Simulation summary

SnSiGe2 in P3m1, trigonal, under 3 GPa pressure
functional: MS2
DOS within ~0.2 eV of EF: 0.052 states/eV per atom

Ta3Rh5 in Cmmm
functional: BEEF-vdW
DOS within ~0.2 eV of EF: 0.862 states/eV per atom
G_Hill: 88.04 GPa
Young's modulus E in the Hill approximation: 234.5 GPa
Poisson's ratio (Voigt–Reuss–Hill average): 0.332
vL (polycrystal): 4.989 km/s
shear sound speed (polycrystalline): 2.504 km/s

NbMoRu in P4/nmm
functional: HSE12s
DOS within ~0.2 eV of EF: 0.459 states/eV per atom

MgCd in P4/mmm
functional: HSE06
remark: doubtful: it relaxed to a cell whose proportions differ from the given one's by over 8%
DOS within ~0.2 eV of EF: 0.309 states/eV per atom
avg. Fermi velocity vF: 13.43 10⁵ m/s

Au5Al in P4/mmm
functional: LDA
DOS within ~0.2 eV of EF: 0.270 states/eV per atom

NbPd in Pmma, orthorhombic
functional: r2SCAN
DOS within ~0.2 eV of EF: 0.938 states/eV per atom
avg. Fermi velocity vF: 3.837 10⁵ m/s

CaFe2Si2N in I4/mmm
functional: HSE06
DOS within ~0.2 eV of EF: 0.267 states/eV per atom
electron spin polarization in an energy window around EF: -37.03 %
G_Hill: 44.34 GPa
Young's modulus E in the Hill approximation: 117.2 GPa
elastic modulus C11: 116.8 GPa
elastic modulus C12: 103.4 GPa

CrNi2Pd in P4/mmm, tetragonal
functional: vdW-DF-cx
DOS within ~0.2 eV of EF: 1.195 states/eV per atom
avg. Fermi velocity vF: 2.225 10⁵ m/s
electron spin polarization in an energy window around EF: 76.27 %
max. atomic spin moment ms: 2.334 μ_B

CrNi4 in I4/m, tetragonal
functional: BEEF-vdW
DOS within ~0.2 eV of EF: 1.347 states/eV per atom
G_Hill: 96.18 GPa
Young's modulus E in the Hill approximation: 250.1 GPa
elastic modulus C11: 312.8 GPa
elastic modulus C12: 138.4 GPa
elastic modulus C13: 171.9 GPa

SrCuZn2Sn in Imm2
functional: HSE06
DOS within ~0.2 eV of EF: 0.395 states/eV per atom

MgY2Al in Fm-3m, cubic
functional: SG4
DOS within ~0.2 eV of EF: 0.591 states/eV per atom
avg. Fermi velocity vF: 3.429 10⁵ m/s

SrGa6 in P4/mmm, tetragonal
functional: BLYP
DOS within ~0.2 eV of EF: 0.346 states/eV per atom

TaIr in P4/mmm, tetragonal
functional: LDA
DOS within ~0.2 eV of EF: 0.734 states/eV per atom
avg. Fermi velocity vF: 6.402 10⁵ m/s

ZrCo2P2 in P-3m1, trigonal
functional: AM05
DOS within ~0.2 eV of EF: 0.828 states/eV per atom

SrZr2Pt2 in I4/mmm, tetragonal
functional: PBEsol
DOS within ~0.2 eV of EF: 0.522 states/eV per atom
G_Hill: 40.65 GPa
Young's modulus E in the Hill approximation: 108.4 GPa
elastic modulus C11: 182.2 GPa
elastic modulus C12: 73.21 GPa
elastic modulus C13: 82.45 GPa

YGe3 in Cmcm, orthorhombic, uniaxially strained by +2% along [010]
functional: HSE06
DOS within ~0.2 eV of EF: 0.247 states/eV per atom
ΔE vs. the undeformed cell: 3.131 meV/atom
uniaxial tensile stress (negative in compression): 2.496 GPa

TiTaW2 in Pmmm, orthorhombic
functional: PBEsol
DOS within ~0.2 eV of EF: 1.216 states/eV per atom
avg. Fermi velocity vF: 4.530 10⁵ m/s
G_Hill: 68.78 GPa
Young's modulus E in the Hill approximation: 188.0 GPa
intraband plasma frequency ωp (isotropic average): 7.505 eV
bulk resistivity × MFP, directional mean: 5.039 10⁻¹⁶ Ω m²

Ag2CdPbS2Se2 in Fmm2, orthorhombic, shear strain of +2.4% between the [100] and [010] directions
functional: LDA
DOS within ~0.2 eV of EF: 0.284 states/eV per atom
ΔE vs. the undeformed cell: 0.241 meV/atom
σ_shear: 0.130 GPa

MgY2Rh2 in Immm, orthorhombic
functional: r2SCAN
DOS within ~0.2 eV of EF: 0.501 states/eV per atom

PtAu in Pm-3m, cubic
functional: AM05
DOS within ~0.2 eV of EF: 0.763 states/eV per atom
avg. Fermi velocity vF: 4.782 10⁵ m/s

Sc4O2SbTe in P-6m2, hexagonal
functional: WC
DOS within ~0.2 eV of EF: 0.438 states/eV per atom

W5MoSi2 in P-4m2, tetragonal
functional: HSE06
DOS within ~0.2 eV of EF: 0.324 states/eV per atom

AgLa in Pm-3m, cubic
functional: PBEsol
DOS within ~0.2 eV of EF: 1.090 states/eV per atom
avg. Fermi velocity vF: 4.577 10⁵ m/s
G_Hill: 14.54 GPa
Young's modulus E in the Hill approximation: 40.21 GPa
elastic modulus C11: 66.54 GPa
elastic modulus C12: 52.71 GPa
expt.: C11 60.3 GPa (270 K, elastic constant measurement), C12 43.2 GPa (270 K, elastic constant measurement)

TiRhCu in C2/c, monoclinic
functional: vdW-DF-C09
DOS within ~0.2 eV of EF: 0.496 states/eV per atom